{"formula": "Sn3CGe2", "sg": "P-4m2", "case": "-0.75% uniaxial strain along [001]", "xc": "TASK", "mean density of states in a window of roughly ±0.4 eV centred on EF [states/eV per atom]": 0.086}
{"formula": "GeSn3TeSe3", "sg": "#71", "xc": "M06-SX", "remark": "doubtful: it includes the strain energy of another functional's geometry", "total energy with respect to the Amm2-ordered phase [meV per atom]": 11.94}
{"formula": "IrNi5", "sg": "#12", "xc": "r2SCAN", "remark": "doubtful", "cell volume per atom [Å³/atom]": 11.3}
{"formula": "MnOBr", "sg": "#59", "xc": "rVV10", "enthalpy of formation [eV per atom]": -1.40}
{"formula": "Cs2ThCl6", "sg": "#225", "xc": "PBEsol", "remark": "doubtful", "directionally averaged hole effective mass (harmonic mean) [m_0]": 2.493}
{"formula": "Hg4SSe2Te", "sg": "C2", "xc": "HSE06", "remark": "doubtful: it includes the strain energy of another functional's geometry", "total energy with respect to the P-4m2-ordered phase [meV per atom]": 0.118}
{"formula": "Sr2CaBr6", "sg": "#12", "xc": "r2SCAN0", "calculated energy band gap [eV]": 6.49}
{"formula": "Al2TiO5", "sg": "Pnnm", "case": "+3% biaxial strain in the (010) plane", "xc": "HSE06", "remark": "doubtful: two programs disagree under PBEsol", "energy relative to the unstrained structure [meV per atom]": 17.53}
{"formula": "CaAg2Al", "sg": "#194", "xc": "PBEsol+D3(BJ)", "mean density of states in a window of roughly ±0.2 eV centred on EF [states/eV per atom]": 0.401}
{"formula": "B2SbAs", "sg": "P3m1", "xc": "PBEsol", "total energy with respect to the Cm configuration with 44% unlike-atom pairs [meV per atom]": 9.654}
{"formula": "rock-salt GaTe", "sg": "Fm-3m", "case": "at 6 GPa", "xc": "HISS", "cell volume per atom [Å³/atom]": 22.7, "experiment": "GaTe (C2/m) at ambient pressure: volume 29.94 Å³/atom (diffraction)"}
{"formula": "Ti2Ta2Se7Te", "sg": "#6", "case": "biaxially strained by -1% in the (001) plane", "xc": "r2SCAN+D3(BJ)", "longest center-to-vertex distance in the Ta coordination polyhedron [Å]": 2.602, "perpendicular strain ε⊥ along the (001) normal [%]": 0.550}
{"formula": "MgHg4S2Se3", "sg": "R3m", "case": "-1.5% biaxial strain in the (0001) plane", "xc": "BEEF-vdW", "calculated energy band gap [eV]": 0.00}
{"formula": "Zn2Sn2BiAsSb2", "sg": "#1", "xc": "HSE06", "remark": "doubtful", "calculated smallest valence-to-conduction band gap at the same k-point [eV]": 0.239}
{"formula": "Pb2CdSnTe4", "sg": "#65", "xc": "rMS-RPBEl", "remark": "doubtful: it includes the strain energy of another functional's geometry", "enthalpy of formation [eV per atom]": -0.30}
{"formula": "BP", "sg": "P63/mmc", "xc": "HSE06", "effective mass of electrons [m_0]": 0.42, "experiment": "BP (zincblende, F-43m): electron mass 0.67 m_e (300 K)"}